{"formula": "Zr", "sg": "Fm-3m", "xc": "GGA-PBEsol", "volume [Å³/atom]": 22, "experiment": "Zr (Im-3m): volume 23.72 Å³/atom (diffraction)"}
{"formula": "W2MoN3", "sg": "Imm2", "case": "Imm2 order with 50% unlike pairs", "xc": "optB86b-vdW", "density of states within about 0.4 eV of the Fermi level [states/eV per atom]": 0.543}
{"formula": "KRbSn2O3", "sg": "R-3m, No. 166", "case": "(0001) plane strained biaxially by -0.8%", "xc": "PBE+D3(BJ)", "calculated smallest direct gap [eV]": 1.125}
{"formula": "NiCu", "sg": "I41/amd, No. 141", "case": "(001) plane strained biaxially by +1.5%", "xc": "MACE-MPA-0 (machine-learned potential)", "volume [Å³/atom]": 11}
{"formula": "AlBN2", "sg": "P-4m2, No. 115", "xc": "GW (G0W0 from PBE)", "calculated band gap [eV]": 4.5}
{"formula": "cubic Ba2BiTaO6", "sg": "Fm-3m", "xc": "GGA-PBE", "hole mass (harmonic mean over directions) [m_e]": 0.371}
{"formula": "B2 RuAl", "case": "ε = +2.4% along [110], all other strain components zero", "xc": "PET-MAD-S 1.6 (machine-learned potential)", "energy relative to the unstrained cell [meV/atom]": 7.838, "uniaxial stress, positive in tension [GPa]": 7.727}
{"formula": "LiFe2Ni3O8", "sg": "R3m", "xc": "PBE+U", "largest spin moment on one atom [μB]": 4.190}
{"formula": "Li8VO6", "sg": "R-3, No. 148", "case": "(0001) plane strained biaxially by -1%", "xc": "GGA-PBE", "calculated band gap [eV]": 0.0}
{"formula": "Sc2Ge2Te5", "sg": "P-3m1", "xc": "PBE0", "calculated smallest direct gap [eV]": 1.789}
{"formula": "Ag4In7Sn", "sg": "P-43m, No. 215", "xc": "DFT-LDA", "volume [Å³/atom]": 23}
{"formula": "PbSi5", "sg": "P3m1, No. 156", "xc": "MACE-MPA-0 (machine-learned potential)", "remark": "without LO-TO splitting", "top optical phonon [cm-1]": 421}
{"formula": "HgZnSSe", "sg": "R3m, No. 160", "case": "(0001) plane strained biaxially by +2%", "xc": "Stillinger-Weber (force field)", "remark": "without LO-TO splitting", "top optical phonon [cm-1]": 413}
{"formula": "GaBP2", "sg": "P-4m2, No. 115", "case": "cell parameters taken from AlBP2", "xc": "r²SCAN", "mean distance to the nearest neighbour [Å]": 2.121, "mean distance from the Ga site to its 4 nearest neighbours [Å]": 2.305}
{"formula": "BiPb2TaO6", "sg": "P4/mmm, No. 123", "case": "pressure: 12 GPa", "xc": "GGA-PBE", "volume [Å³/atom]": 14}
{"formula": "SnSSe", "case": "sheet, +0.75% in-plane uniaxial strain perpendicular to the shortest lattice vector", "xc": "rev-vdW-DF2", "calculated smallest direct gap [eV]": 0.855}
{"formula": "Ba2AlTaO6", "sg": "P4/mmm", "xc": "GGA-PBE", "energy of formation [eV/atom]": -3.0}
{"formula": "Pb4CdSeTe4", "sg": "R3m, No. 160", "xc": "GFN1-xTB (tight binding)", "volume [Å³/atom]": 29}
{"formula": "Li3Zn", "sg": "Fm-3m", "case": "on the lattice of Li3Au", "xc": "GGA-PBEsol", "density of states within about 0.2 eV of the Fermi level [states/eV per atom]": 0.443, "mean Fermi velocity [10⁵ m/s]": 7.526, "shear modulus (Hill average) [GPa]": 10.40, "Young's modulus (Hill average) [GPa]": 28.04, "elastic constant C11 [GPa]": 34.02, "elastic constant C12 [GPa]": 29.03}
{"formula": "KLaZr2O6", "sg": "I-42m, No. 121", "case": "(001) plane strained biaxially by +1.2%", "xc": "SevenNet-l3i5 (machine-learned potential)", "energy relative to the unstrained cell [meV/atom]": 3.265, "mean in-plane stress, positive in tension [GPa]": 3.006}
{"formula": "InAuSb2", "sg": "P3m1", "xc": "DFT-LDA", "remark": "doubtful: it includes the strain energy of another functional's geometry", "energy of formation [eV/atom]": 0.1}
{"formula": "Sb2Te3", "case": "sheet, +1.5% in-plane biaxial strain", "xc": "HSEsol", "calculated smallest direct gap [eV]": 1.113}
{"formula": "Bi2S3", "case": "sheet, +1% in-plane biaxial strain", "xc": "PBEsol+D3(BJ)", "electron affinity [eV]": 4.5}
{"formula": "hexagonal GaP", "xc": "GGA-PBEsol", "volume [Å³/atom]": 20, "experiment": "GaP (F-43m): volume 20.24 Å³/atom (diffraction)"}
{"formula": "K2GeBr6", "sg": "Fm-3m, No. 225", "xc": "LAK", "remark": "doubtful: it includes the strain energy of another functional's geometry", "energy of formation [eV/atom]": -1.4}
{"formula": "InAl3Sb4", "sg": "Pmm2, No. 25", "xc": "TASK", "calculated smallest direct gap [eV]": 1.912}
{"formula": "cubic SbK3", "xc": "PBE+D4", "remark": "without LO-TO splitting", "top optical phonon [cm-1]": 114}
{"formula": "SrZrCo4As4", "sg": "C2/m, No. 12", "case": "FM", "xc": "GGA-PBEsol", "energy of formation [eV/atom]": -0.6}
{"formula": "CsCl-type InRh", "case": "cell parameters taken from ZrRh", "xc": "vdW-DF-C09", "density of states within about 0.2 eV of the Fermi level [states/eV per atom]": 0.613, "mean Fermi velocity [10⁵ m/s]": 3.872}
{"formula": "Hf3V5N8", "sg": "Pmm2, No. 25", "xc": "PET-OMat-S (machine-learned potential)", "lowest optical phonon at the zone centre (negative if imaginary) [cm⁻¹]": 89.69}
{"formula": "hexagonal close-packed Ag", "xc": "GGA-PBEsol", "remark": "doubtful", "mean Fermi velocity [10⁵ m/s]": 12.89}
{"formula": "Ga2PAs", "sg": "P3m1", "xc": "GFN1-xTB (tight binding)", "lowest optical phonon at the zone centre (negative if imaginary) [cm⁻¹]": 58.48}